Within LDA, rock-salt lead sulfide (biaxially strained by -0.5% in the (001) plane) is found to have a volume of 24.3 Å³ per atom. As measured, unstrained PbS (Fm-3m) has a volume of 25.91 Å³/atom (150 K, diffraction). Ga2Al2GeO8 in C2/m (+1% uniaxial strain along [010]) was studied in GGA-PBEsol, where its volume equals 10.4 Å³ per atom. Within PET-MAD-S 1.6 (machine-learned potential), Hf5ZrN6 in P2/m (-1% uniaxial strain along [010]) is found to have a volume of 11.7 Å³ per atom. Within r²SCAN, ordered Sn0.6Si0.4 in Cm is found to have a volume of 28.5 Å³ per atom. high quartz (silica) (biaxially strained by -0.8% in the (10-10) plane) was studied in GGA-PBE, where its volume equals 13.9 Å³ per atom. Experimentally, unstrained SiO2 (P6222) has a volume of 13.23 Å³/atom (diffraction). GaIn2N3 in Cmcm was studied in GGA-PBEsol, where its volume equals 13.5 Å³ per atom. Zr2Nb3C2N3 in R3m was studied in GGA-PBEsol, where its volume equals 11.2 Å³ per atom. Within GGA-PBE, ZrHfSi2 in Pmmn is found to have a volume of 18.1 Å³ per atom. Ti4C3Si in P63/mmc was studied in GGA-PBEsol, where its volume equals 11.3 Å³ per atom. AlN in Fm-3m (-2% biaxial strain in the (001) plane) was studied in PBEsol+D3(BJ), where its volume equals 8.0 Å³ per atom. In the lab, unstrained AlN (P63mc) shows a volume of 10.43 Å³/atom (diffraction). NiSi2 (nickel disilicide) in I4/mmm was studied in GGA-PBE, where its volume equals 12.8 Å³ per atom. Experiment gives NiSi2 (Fm-3m) a volume of 13.17 Å³/atom (diffraction). Within EAM (force field), Fe2PtNi in Pmmm (-0.8% biaxial strain in the (010) plane) is found to have a volume of 11.8 Å³ per atom. Within GGA-PBE, ordered RbSnCl1.5I1.5 in Pmmm (at 1 GPa) is found to have a volume of 40.2 Å³ per atom. Within PBE+D3, K3HI2 in P4/mmm is found to have a volume of 43.0 Å³ per atom. Ca2PH in P-6m2 (at 6 GPa) was studied in PET-MAD-S 1.6 (machine-learned potential), where its volume equals 23.6 Å³ per atom. Within GGA-PBE, Li (lithium) in Fm-3m is found to have a volume of 20.2 Å³ per atom. Experimentally, it has a volume of 21.35 Å³/atom (diffraction). Within MACE-MPA-0 (machine-learned potential), CaCdAsI in Pmm2 is found to have a volume of 38.4 Å³ per atom. half-Heusler hafnium nickel tin (uniaxially strained by -4.5% along [111]) was studied in GGA-PBE, where its volume equals 18.7 Å³ per atom. As measured, unstrained HfNiSn (F-43m) has a volume of 18.77 Å³/atom (diffraction). ordered Hf0.5Zr0.5C in P4/mmm was studied in SevenNet-0 (machine-learned potential), where its volume equals 12.9 Å³ per atom. Within RPBE, wurtzite GaAs in P63mc (+1.5% biaxial strain in the (0001) plane) is found to have a volume of 25.1 Å³ per atom. Experimentally, unstrained GaAs (F-43m) has a volume of 22.59 Å³/atom (diffraction). Within r²SCAN, ordered ZnS0.5Se0.375Te0.125 in P3m1 is found to have a volume of 21.8 Å³ per atom. ordered MoS1.5Se0.5 in Pmc21 was studied in PBE+D3(BJ), where its volume equals 17.9 Å³ per atom. Within PET-OMat-S (machine-learned potential), baddeleyite-type titanium dioxide is found to have a volume of 10.0 Å³ per atom. Experiment gives TiO2 (P21/c) a volume of 8.68 Å³/atom (diffraction). NiCuAl3 in P3m1 (at 2.5 GPa) was studied in PET-OMat-S (machine-learned potential), where its volume equals 14.0 Å³ per atom.